Computed values

Q: What does PBEsol give for IrRh3 [#221] (+3% strain along [001], no Poisson relaxation)?
A: The density of states within about 0.2 eV of the Fermi level is 1.308 states/eV per atom, the mean Fermi velocity is 4.938 10⁵ m/s, the energy relative to the unstrained cell is 18.63 meV/atom and the uniaxial stress, positive in tension is 14.03 GPa.

Q: What does r2SCAN-L give for Mo2SiP [P4mm]?
A: The density of states within about 0.2 eV of the Fermi level is 0.373 states/eV per atom and the mean Fermi velocity is 4.930 10⁵ m/s.

Q: What does LDA give for Hf3NbCN3 [Pmmm] (on the lattice of Hf3ZrCN3)?
A: The density of states within about 0.2 eV of the Fermi level is 0.302 states/eV per atom.

Q: What does MS1 give for ZrTa2Mo6 [P-31m]?
A: The density of states within about 0.2 eV of the Fermi level is 0.606 states/eV per atom.

Q: What does optB86b-vdW give for Fe2LaGe2 [#139] (-0.8% uniaxial strain parallel to [100])?
A: The density of states within about 0.2 eV of the Fermi level is 0.800 states/eV per atom.

Q: What does HSE06 give for ordered CuTe0.5S0.5 [#36]?
A: The density of states within about 0.2 eV of the Fermi level is 0.031 states/eV per atom.

Task: estimate the HSE06 result for ordered Ta0.5Nb0.5P [#25] ((010) biaxial strain, ε∥ = +1.5%, ε⊥ = 0).
Answer: density of states within about 0.2 eV of the Fermi level 0.078 states/eV per atom, energy relative to the unstrained cell 10.12 meV/atom and mean in-plane stress, positive in tension 6.690 GPa

Experiment gives unstrained Cr3Sr2As2O2 (I4/mmm) an ordered moment of 2.68 μB (for Cr, neutron powder diffraction).
Q: What does LDA give for Cr3Sr2As2O2 [#119] ((001) in-plane biaxial strain of -3%)?
A: The density of states within about 0.2 eV of the Fermi level is 0.609 states/eV per atom, the spin polarisation near the Fermi level is 42.11 % and the largest spin moment on one atom is 3.065 μB.